DFT results

crystal  space group  case  method  remark  result  experimental value
Li19Nb3Rh2Te5  P4mm  wavelength: 633, thickness: 10  r2SCAN, from the optical spectrum  -  Drude plasma frequency 2.31 eV  -
CaTlIn intermetallic  P63mc  -  r2SCAN  -  solar absorptance αs (flat surface) 38 %; plasmonic figure of merit −ε′/ε″ at 300 nm 1.02; reflectance at 300 nm 63 %; daylight transmittance at a film thickness of 10 nm 11 %; ΔR between polarizations at 300 nm 17 points  -
potassium copper arsenide KCu4As2  R-3m  -  PBEsol  -  net spin moment 0.00 μB per atom  -
magnesium manganese arsenide MgMn2As2  P-3m1  -  r2SCAN+rVV10  -  hole effective mass in the heaviest direction 1.72 m0; VB1–VB2 splitting at the VBM 0.19 eV; smallest vertical gap to the next band up among states near the conduction band edge 0.09 eV; smallest energy separation to the next band among states near the valence band maximum 0.09 eV  -
cesium barium iodide Cs4BaI6  I4/mmm  -  a fit to the RPA's screening (on r2SCAN's bands)  -  inverse screening length 1.16 Å⁻¹  -
alpha-LiAlO2  -  gap: G0W0  the Bethe-Salpeter equation (on r2SCAN's bands)  -  S1 exciton binding energy (BSE) 0.779 eV; energy separation from S1 to the first bright excitonic state 0.000 meV; total oscillator strength f_tot of the first bright exciton 11.27 per nm³; ΔEST 277.7 meV  -
cesium potassium antimonide Cs2KSb  F-43m  -  r2SCAN+rVV10  -  volume 43.2 Å3/atom  -
calcium lutetium oxide CaLu2O4  Pnma  -  r2SCAN  without LO-TO splitting  highest-frequency Γ mode without LO–TO splitting 664 1/cm  -
LiCrTeSe  R3m  -  r2SCAN+rVV10, averaged at 300 K  -  mean hole effective mass mh* 0.61 m0  -
Cs2GeCl2F4  I4/mmm  -  HSE06  -  calculated band gap Eg 6.04 eV  -
sodium zinc germanide NaZnGe  P4/nmm  -  PBEsol  -  volume 19.9 Å3/atom  -
Hg3SiF6  P2/m  -  HSE06  -  calculated band gap Eg 1.47 eV  -
NaNbMoO6  R3  -  r2SCAN  -  net spin moment 0.00 μB per atom  -
neodymium tantalum oxide NdTaO4  P21/c  -  PBEsol  -  high-frequency dielectric constant ε∞ 5.13; frequency of the lowest Γ-point optical mode 48 1/cm; highest zone-centre vibrational frequency including the LO shift 847 1/cm; mean wavenumber of the polar vibrational modes 131 1/cm  NdTaO4 (M-type fergusonite, I2/a, C2/c): electronic permittivity 4.57 (ceramic, 300 K, infrared reflectivity fit)
CsB(OH)4·2H2O  P-421c  -  r2SCAN  -  calculated band gap Eg 5.78 eV  -
Sr3V2O8  R-3m  -  r2SCAN, of the electrons alone, at long wavelengths  -  optical refractive index 1.895; birefringence magnitude 0.012  -
La3Th5P8  R-3m  -  PBEsol, quasi-harmonic to first order  -  average linear thermal expansion coefficient from 300 to 1000 K calculated with PBEsol 7.7 ppm/°C; PBEsol coefficient of linear thermal expansion (CLTE) at 300 K, averaged over the three axes 7.2 ppm/°C; Grüneisen γ (PBEsol, 300 K) 1.43; PBEsol thermal pressure coefficient at 300 K 2.22 MPa/K  -
Tm4RhHg2Zn intermetallic  I4/mmm  -  r2SCAN  -  density ρ 11.72 g/cm^3; energy relative to competing phases 41 meV per atom; density of states at the Fermi level 0.54 per eV per atom  -
SrPd2Zn2 intermetallic  I4/mmm  -  PBEsol  -  heat of formation -0.50 eV/atom  -
RbSnBr3  Pmc21  -  r2SCAN+rVV10  -  DOS effective mass of electrons mde 0.52 m0; electron effective mass in the lightest direction 0.09 m0; electron effective mass in the heaviest direction 1.59 m0; energy of the next band above the CBM at the same k-point, relative to the CBM 0.45 eV; valence-band DOS effective mass 0.31 m0; effective hole mass mh* along the direction of smallest mass 0.14 m0  -
1H-CaAlSi  P-6m2  -  r2SCAN  -  ω_log (r2SCAN) 10.8 meV; clean-limit London penetration depth (r2SCAN) 62 nm; intrinsic coherence length ξ0 from r²SCAN 95 nm; Fermi-surface variation of the superconducting energy gap Δ calculated with r2SCAN 63 %; λ⟨ω²⟩ (r2SCAN) 230 meV²  -
cesium cadmium arsenide Cs2Cd6As5  I4/mmm  -  r2SCAN  -  volume 28.9 Å3/atom  -
SrAuGe3  I4mm  -  isotropic Eliashberg theory in PBEsol  -  isotropic Migdal–Eliashberg critical temperature 0.7 K  -
palladosilicide (Pd2Si)  -  -  PBEsol  -  300 K nanowire resistivity for a square cross section 8 nm on a side 33.2 μΩ cm  -